First-principles data

As measured, PbF4 (I4/mmm) at ambient pressure has a volume of 14.48 Å³/atom (diffraction). We ran MACE-MPA-0+D3(BJ) (machine-learned potential) on PbF4 [I4/mmm] (at 4 GPa) and found that its cell volume per atom is 13.7 Å3/atom.
When hexagonal GeSb4Te7 [P-3m1] (+2% biaxial strain in the (0001) plane) is calculated with HSE06@PBE (remark: doubtful: the step to a band edge, which was taken from another method's bands, may not hold here), the computed E_g^dir is 0.178 eV.
When B2SbAs [P-4m2] is calculated with DFT-PBE, the isotropic shear modulus μ (Hill approximation) is 100.1 GPa, the modulus of elasticity (Hill average) is 229.8 GPa, the elastic stiffness constant C11 is 252.5 GPa, the elastic stiffness constant C12 is 16.04 GPa and the elastic stiffness constant C13 is 55.88 GPa.
Experiment gives NaF (NaCl structure, Fm-3m) at ambient pressure a band gap of 12.0 eV (approximate value). We ran DFT-PBEsol on rock-salt NaF [Fm-3m] (at 2 GPa) and found that its computed E_g^dir is 6.311 eV.
We ran DFT-PBEsol on TiCr3Al2C2 [P3m1] and found that its electronic density of states near the Fermi level (within about 0.2 eV) is 0.594 states/eV per atom.
When W2Mo2Se5Te3 [P3m1] (+1.2% shear strain between [11-20] and [1-100]) is calculated with HSE06@PBE, the computed bandgap is 0.73 eV.
In the lab, ZnS (cubic, F-43m) shows a refractive index of 2.35 (at 633 nm, bulk, mean index). In the lab, ZnS (wurtzite, P63mc) shows a size of the birefringence of 0.004 (single crystal, at 1400 nm). In the lab, ZnS (zincblende, F-43m) shows an electronic permittivity of 5.07. We ran DFT-r2SCAN on 15R-ZnS and found that its lowest zone-centre optic mode frequency (negative when imaginary) is 49.37 cm-1, its average ε_∞ is 5.411, its directionally averaged long-wavelength refractive index is 2.326 and its signed birefringence (n_ε − n_ω) is 0.010.
When RhMnLiO4 [Imma] is calculated with PBE+U, the ΔE_f is -1.80 eV atom⁻¹.
We ran DFT (LDA) on Cu5Sn2Te7 [C2] (-1% uniaxial strain along [001]) and found that its computed bandgap is 0.00 eV.
When Zn3HgTe4 [P-43m] (at 2 GPa) is calculated with DFT-PBE, the computed E_g^dir is 0.862 eV.
When VCs2F6 [Cmcm] is calculated with PBE+U, the cell volume per atom is 19.6 Å3/atom.
When rutile IrO2 (-2% uniaxial strain along [001]) is calculated with WC, the electronic density of states near the Fermi level (within about 0.2 eV) is 0.480 states/eV per atom.